First-principles data

tetragonal Li<sub>8</sub>Au (I4/mmm, No. 139) by DFT-r2SCAN => crystal density 2.59 g/cm^3, energy above the lowest-energy combination of other phases 14 meV per atom, cohesive energy (E<sub>coh</sub>) 1.95 eV/atom, density of states at the Fermi level 0.39 per eV per atom
triclinic YPd<sub>4</sub>Au<sub>7</sub> (P-1, No. 2) by PBEsol+DMFT at 600 K with a fixed double counting, paramagnetic => DMFT-calculated electronic gap of the paramagnet 0.0 eV, DMFT mass enhancement 1.01, DMFT Sommerfeld coefficient per mole of formula units 8.7 mJ/(mol K²), maximum instantaneous local moment along a single axis (DMFT) 0.63 μ_B, maximum single-axis long-lived local moment of the paramagnetic phase from DMFT 0.00 μ_B
monoclinic PmP<sub>2</sub>O<sub>6</sub>Br (P2<sub>1</sub>, No. 4) by r²SCAN+rVV10 => atomic volume 15.8 Å3/atom
monoclinic SrAuSnF<sub>7</sub> (Pc, No. 7) by DFT-r2SCAN => magnetization M 0.00 μB/atom
CoInTeO5 (P21/c) by r²SCAN+U+rVV10 => largest site-resolved magnetic moment 2.60 μ_B, μ<sub>0M</sub> 0.00 T, magnetic energy difference ΔE = E<sub>other</sub> − E<sub>FM</sub> (lowest-energy other order) -3 meV per magnetic atom
orthorhombic selenium monoxide (SeO) (Fmm2, No. 42) by r²SCAN+rVV10 => E<sub>form</sub> -0.24 eV/atom
monoclinic zinc gallium selenide (ZnGa<sub>2</sub>Se<sub>4</sub>) (P2<sub>1</sub>/m, No. 11) by r²SCAN+rVV10 => computed band gap 1.28 eV; vs measured: ZnGa2Se4 (phase not stated): band gap = 2.2 eV (298 K, approximate; structure uncertain)
triclinic LaMnRhO<sub>4</sub> (P-1, No. 2) by r²SCAN+U (remark: the magnetic order is undecided) => largest site-resolved magnetic moment 4.14 μ_B, μ<sub>0M</sub> 0.55 T, magnitude of the spin polarisation of the Fermi-level density of states 72 %, magnetic energy difference ΔE = E<sub>other</sub> − E<sub>FM</sub> (lowest-energy other order) -1 meV per magnetic atom
Rb7Ag8F24 (Pm-3m) by DFT-r2SCAN => E<sub>form</sub> -2.00 eV/atom
orthorhombic NiFe<sub>2</sub>SiO<sub>6</sub> (Cmme, No. 67) by r²SCAN+U => largest site-resolved magnetic moment 3.95 μ_B, μ<sub>0M</sub> 0.00 T, magnetic energy difference ΔE = E<sub>other</sub> − E<sub>FM</sub> (lowest-energy other order) -124 meV per magnetic atom
monoclinic Ca<sub>2</sub>PtRhF<sub>8</sub> (C2/m, No. 12) by DFT-HSE06 => computed smallest direct gap 2.13 eV, crystal density 4.96 g/cm^3
trigonal Ti<sub>2</sub>Ta<sub>4</sub>Cr<sub>11</sub>Si (P-3m1, No. 164) by DFT-r2SCAN => magnetization M 0.00 μB/atom
triclinic ZrW<sub>2</sub>O<sub>7</sub> (P-1, No. 2) by r²SCAN+rVV10 => atomic volume 11.8 Å3/atom
La2Be2GeAs (P63mc) by DFT-r2SCAN => crystal density 5.98 g/cm^3, energy above the lowest-energy combination of other phases 118 meV per atom, cohesive energy (E<sub>coh</sub>) 4.55 eV/atom, density of states at the Fermi level 0.43 per eV per atom
tetragonal Cu8F32K5Tb (#89) by DFT-HSE06 (remark: 4f levels left out) => computed band gap 4.07 eV
NbRuIn2Sn3 (Fmmm) by DFT-r2SCAN => magnetization M 0.00 μB/atom
hexagonal V<sub>2</sub>NiSbPo (P-6m2, No. 187) by DFT-r2SCAN => E<sub>form</sub> -0.11 eV/atom
Rh3O5(OH) (Pmn21) by DFT-r2SCAN (remark: the magnetic order is undecided) => largest site-resolved magnetic moment 0.32 μ_B, μ<sub>0M</sub> 0.24 T, magnitude of the spin polarisation of the Fermi-level density of states 5 %, magnetic energy difference ΔE = E<sub>other</sub> − E<sub>FM</sub> (lowest-energy other order) 1 meV per magnetic atom
CaFe2O4-type BaGd<sub>2</sub>O<sub>4</sub> by DFT-HSE06 => computed band gap 4.68 eV
Cs2SrSnI6 (P21/c) by r²SCAN+rVV10 => E<sub>form</sub> -1.49 eV/atom
tetragonal lithium aluminum oxide (LiAlO<sub>2</sub>) (I-42d, No. 122) by DFT-r2SCAN => atomic volume 10.1 Å3/atom; vs measured: LiAlO2 (P41212): volume = 10.43 Å³/atom (345 K, diffraction)
CaBiO(PO4) (P-1) by DFT-HSE06 => computed band gap 4.79 eV
triclinic NiSi<sub>2</sub>O<sub>5</sub> (P-1, No. 2) by r²SCAN+U => crystal density 3.93 g/cm^3, energy above the lowest-energy combination of other phases 152 meV per atom
orthorhombic FePtSi<sub>2</sub> (Pmn2<sub>1</sub>, No. 31) by DFT-r2SCAN => stabilization energy of the best altermagnetic state over the best non-altermagnetic state -28.9 meV per magnetic atom